1. scheelite-type AgO4Re, (001) facet, film 8.5 angstroms in thickness: SCAN conduction band minimum below the vacuum level 5.23 eV
2. L12 Pd3Fe in Pm-3m, (111) surface, 11.2 Å film: DFT (LDA) (remark: doubtful: it includes the strain energy of another functional's geometry) surface formation energy 1.96 J/m^2
3. NbO6Sr2Ti in P4/mmm, neutral oxygen-site vacancy (V_O) (next to 1 Nb and 1 Ti), 30-atom supercell: DFT-PBE density of electronic states g(E) within roughly 0.4 eV on either side of the Fermi level 0.304 states/eV per atom
4. Fe in Fm-3m: DFT (LDA) (remark: doubtful) volume per atom 9.6 Å^3/atom; vs measured: volume 11.58 Å³/atom (diffraction)
5. Na3OCl in Pm-3m, neutral Li interstitial, 40-atom cell: PW91 calculated maximum gap around the Fermi energy 2.057 eV, calculated HOMO-LUMO gap 0.000 eV
6. Ti3MoAl8 in Imm2, neutral C interstitial, 24-atom cell: vdW-DF-cx density of electronic states g(E) within roughly 0.4 eV on either side of the Fermi level 0.514 states/eV per atom
7. WC-type NTa, (11-20) facet, film 5.8 angstroms in thickness: DFT-PBEsol WF 4.43 eV; vs measured: NTa (phase not stated): work function 4.3 eV (film, approximate, gate metal)
8. PdPtSi2 in P2_1/m, (001) facet, film 12.1 angstroms in thickness: MACE-MPA-0 (machine-learned potential) surface formation energy 1.35 J/m^2
9. PdSn in Pnma: DFT-PBEsol volume per atom 18.9 Å^3/atom; vs measured: volume 18.74 Å³/atom (diffraction)
10. trigonal Se in P3221, neutral Cu interstitial, 27-atom cell: PBE+D3(BJ) largest displacement of a host atom 0.789 Å
11. Cs2F6Zr in P-3m1, (10-10) facet, film 5.4 angstroms in thickness: DFT (LDA) nearest-neighbor distance averaged over all atoms 2.194 Å, film thickness measured between the outermost atomic centers 3.342 Å, smallest interatomic separation 1.971 Å
12. La2Si3O9 in P63/m, neutral O interstitial, 28-atom cell, from the pure elements: PW91 (remark: doubtful: it includes the strain energy of another functional's geometry) formation energy E_f 1.47 eV
13. CN2Nb2Ta in Amm2: DFT-PBEsol calculated E_g 0.00 eV
14. Na2MoO4 in Fd-3m, Ta substituting for Mo, 1 in 8: DFT (r2SCAN) unit-cell parameter a 9.086 Å, average of the 4 shortest interatomic distances from the doping site 1.857 Å, atomic volume change ΔΩ/Ω_0 0.640 %
15. CoNi2RuSi8 in P4/mmm, gold on the nickel site (Au_Ni), 1/4 substitution: DFT-PBE unit-cell edge length c 5.467 Å, average of the 8 shortest interatomic distances from the doping site 2.554 Å, atomic volume change ΔΩ/Ω_0 3.832 %
16. NbS8VW2 in Pmm2, neutral sulfur-site vacancy (v_S) (site 4 of 4), 24-atom supercell: PBE+D3(BJ) density of electronic states g(E) within roughly 0.4 eV on either side of the Fermi level 0.235 states/eV per atom, largest single-site spin moment (m_max) 0.000 μ_B
17. In2Ga3AlN6 in Cm: DFT-PBEsol unit-cell parameter a 17.16 Å, unit-cell parameter b 3.276 Å, unit-cell edge length c 5.672 Å, density ρ 6.068 g/cm3, nearest-neighbor distance averaged over all atoms 1.950 Å, angle between the a and c axes of the conventional cell 109.3 degrees
18. diamond cubic Si in Fd-3m, B substituting for Si, 1 in 54: DFT (LDA) (remark: doubtful: it includes the strain energy of another functional's geometry) substitution energy E_sub 0.81 eV
19. ordered Sn0.5Si0.125Ge0.375 in Pm, neutral germanium-site vacancy (V_Ge) (site 3 of 3), 32-atom simulation cell, with respect to the elemental phases: DFT-PBEsol formation energy E_f 1.72 eV
20. HfSSe, neutral selenium-site vacancy (V_Se) in a sheet, 36-atom supercell: PW91 largest single-site spin moment (m_max) 0.000 μ_B
21. ordered Cd0.5Hg0.5Te in R3m, neutral mercury-site vacancy (V_Hg) (site 1 of 2), 32-atom supercell: DFT-PBEsol average outward displacement of the defect's nearest neighbors -0.282 Å, largest displacement of a host atom 0.374 Å
22. Al2H8Mg in P-3m1, 2D form, number of layers: 1: DFT (LDA) enthalpy of formation -0.08 eV per atom
23. In2GaSb2As in Cm, (010) surface, 9.0 Å film: HSEsol conduction band minimum below the vacuum level 3.75 eV
24. rock-salt NTi, neutral hydrogen interstitial defect (H_i), 32-atom supercell: DFT-PBEsol density of electronic states g(E) within roughly 0.4 eV on either side of the Fermi level 0.394 states/eV per atom